ThAgLiK₂O₄ [#8] by DFT-r2SCAN → effective mass of electrons 0.80 m₀
SmCu2Ge2 [I4/mmm] by MACE-MPA-0 (machine-learned potential) (remark: not the ground state) → lowest optical phonon frequency at Γ (imaginary shown as negative) 30.61 1/cm
SnRh₃Sr₂ [#166] by DFT-r2SCAN → phonon-limited basal-plane resistivity at 300 K 39.13 μΩ·cm, c-axis electron-phonon resistivity at 300 K 25.66 μΩ·cm, e-ph coupling constant 0.491, conduction-electron mean free path at 300 K 6.072 nm
barium silicide [#191] by PBEsol+U → volume per atom 24.2 Å^3/atom [observed: volume = 26.87 Å³/atom (diffraction)]
nine-layer rhombohedral barium ruthenium trioxide, -3.6% uniaxial strain along [11-20] by vdW-DF3-opt1 → calculated band gap 0.00 eV
WScCa₂S₃O₃ [#1] by DFT-r2SCAN → crystallographic density D_x 4.359 g/cm^3, mean nearest-neighbour distance 2.164 angstrom, unit-cell edge length a 5.862 angstrom, b 5.990 angstrom, c lattice constant 6.188 angstrom, mean radius of the first coordination shell around the calcium site 2.565 angstrom
diyttrium triselenide [#167] by MACE-MPA-0+D3(BJ) (machine-learned potential) (remark: without LO-TO splitting) → ω_max(Γ) 191 1/cm
Pt₁₀RhIr [#139] by optB88-vdW → density of electronic states g(E) within roughly 0.4 eV on either side of the Fermi level 1.558 states/eV per atom
Ga₂Y [#63] by PET-OMAD-S (machine-learned potential) → volume per atom 20.6 Å^3/atom [observed: Ga2Y (P6/mmm): volume = 21.10 Å³/atom (diffraction)]
Pt₈Mn [#139], +6.75% shear strain between [100] and [001] by DFT-r2SCAN (remark: without LO-TO splitting) → ω_max(Γ) 233 1/cm
Al₇P₂As₄Sb [#160] by DFT-PBEsol → lowest optical phonon frequency at Γ (imaginary shown as negative) 36.42 1/cm, average κ_L at 300 K 27.01 W/m·K, 300 K lattice thermal conductivity (LTC) transverse to the c axis 32.53 W/m·K, lattice thermal conductivity parallel to c (300 K) 15.97 W/m·K, mean phonon thermal conductivity κ_ph at 300 K, excluding phonon-isotope scattering 27.15 W/m·K
CuLaO₃ [#167], -1.2% uniaxial strain along [0001] by r²SCAN+SOC → density of electronic states g(E) within roughly 0.2 eV on either side of the Fermi level 0.254 states/eV per atom, ΔE vs. the undeformed cell 1.147 meV per atom, uniaxial stress (tension positive) -2.674 GPa
Ga₂CuTi₂Zr [#139] by DFT-r2SCAN → crystallographic density D_x 6.742 g/cm^3, mean nearest-neighbour distance 2.775 angstrom, unit-cell edge length a 4.075 angstrom, c lattice constant 23.13 angstrom, ⟨d⟩ from the Ga site to its 12 NNs 2.844 angstrom
CaAg2 [Imma] by DFT-r2SCAN → resistivity ρ at 300 K 7.7 μΩ·cm
ordered In₀.₂Ga₀.₈P₀.₂As₀.₈ [#160] by PET-OMat-S+D3(BJ) (machine-learned potential) (remark: without LO-TO splitting) → ω_max(Γ) 354 1/cm
Ir2NiSi6 [P-3m1] by DFT-HSE06 → calculated band gap 0.00 eV
ordered NaAlS₁.₅Te₀.₅ [#5] by DFT-r2SCAN → static ε_r 7.6
Ni₃YSi₂ [#65] by PET-OMat-S (machine-learned potential) → bulk modulus K 151 GPa
MgInGa4S8 [F-43m] by MACE-MPA-0 (machine-learned potential) → bulk modulus K 74 GPa
Ta₂TiCN₂ [#156] by PET-OMat-S (machine-learned potential) → G_VRH 152.2 GPa, polycrystalline Young's modulus (Hill) 386.6 GPa, single-crystal elastic constant C11 508.5 GPa, single-crystal elastic constant C12 149.6 GPa, single-crystal elastic constant C13 133.3 GPa, single-crystal elastic constant C33 693.7 GPa
monoclinic Cu2GeS3 [Cc], +1.5% biaxial strain in the (010) plane by PET-OMat-S (machine-learned potential) → volume per atom 19.1 Å^3/atom
As₂OSeS [#1] by DFT-HSE06 → lowest optical phonon frequency at Γ (imaginary shown as negative) 38.75 1/cm
CdFrCl₃ [#221], +1.5% shear strain between [110] and [001] by DFT-PBEsol (remark: without LO-TO splitting) → ω_max(Γ) 229 1/cm
AuIrV₄ [#123] by DFT-HSE06 → density of electronic states g(E) within roughly 0.2 eV on either side of the Fermi level 0.695 states/eV per atom
ordered Y₃Al₀.₅Ga₀.₅N [#225] by MS-B86bl → density of electronic states g(E) within roughly 0.4 eV on either side of the Fermi level 0.386 states/eV per atom
Y₄PAsBiSb [#10] by DFT-HSE06 (remark: without LO-TO splitting) → ω_max(Γ) 249 1/cm
ordered Cd₀.₂₅Hg₀.₅Zn₀.₂₅Te [#82] by DFT-r2SCAN → m_h* (harmonic average over directions) 0.093 m₀
Cd₂PbSSe₂ [#164] by DFT-HSE06 → calculated band gap 0.83 eV
KHCl₂ [#15] by DFT-r2SCAN → effective mass of electrons 0.47 m₀
Nb₂Zr₃MoN₆ [#187], on the lattice of HfZr3Nb2N6 by DFT-r2SCAN → density of electronic states g(E) within roughly 0.4 eV on either side of the Fermi level 0.476 states/eV per atom
Fe₄YMg [#216] by DFT-r2SCAN → calculated band gap 0.00 eV
HfTiIr4Zn2 [P4/mmm] by DFT-r2SCAN → heat of formation -0.79 eV per atom